Q: What does PBE give for a two-dimensional structure of WMoSe4 (No. 59) (1L)?
A: The ionization potential is 5.20 eV.

Q: What does r2SCAN+rVV10 give for a two-dimensional structure of WMoTe4 (No. 8) (2L) (remark: doubtful)?
A: The ionization potential is 4.99 eV.

Q: What does HSE06 give for a two-dimensional structure of Hf2PSeSCl (remark: doubtful)?
A: The ionization potential is 5.68 eV.

Q: What does PW91 give for the (001) surface of anatase-type ZrO2 (I41/amd) (10.8 Å film)?
A: The ionization potential is 6.00 eV.

Q: What does r²SCAN give for the AlNbO4(100) surface (No. 4) (4.9-Å-thick slab)?
A: The ionization potential is 7.94 eV.

Task: estimate the r2SCAN+D4 result for the Mg3ZnO4(11-20) surface (No. 156) (8.2-Å-thick slab).
Answer: ionization potential 5.68 eV

Q: What does PBE+D3(BJ) give for a two-dimensional structure of InGaS2 (No. 160) (4L) (remark: doubtful)?
A: The ionization potential is 6.25 eV.

Q: What does PBE give for the YSc2N3(010) surface (No. 71) (4.7-Å-thick slab)?
A: The ionization potential is 3.11 eV.

Task: estimate the HSE06@PBE result for a two-dimensional structure of WSeTe (No. 186) (1L) (remark: doubtful).
Answer: ionization potential 4.76 eV

Task: estimate the HSE06 result for a neutral manganese monovacancy in a sheet of H2MnO2 (35-atom host supercell) (remark: not the ground state).
Answer: ionization potential 4.27 eV

Q: What does optB86b-vdW give for the CaGaGeH(11-20) surface (No. 156) (8.3-Å-thick slab)?
A: The ionization potential is 4.30 eV.

Task: estimate the rev-vdW-DF2 result for a two-dimensional structure of α-SnSe (No. 62) (4L).
Answer: ionization potential 4.56 eV
Experimentally, SnSe (orthorhombic (GeS-type, Pnma)) has an ionisation energy of 4.92 eV ((100) face, XPS secondary cut-off).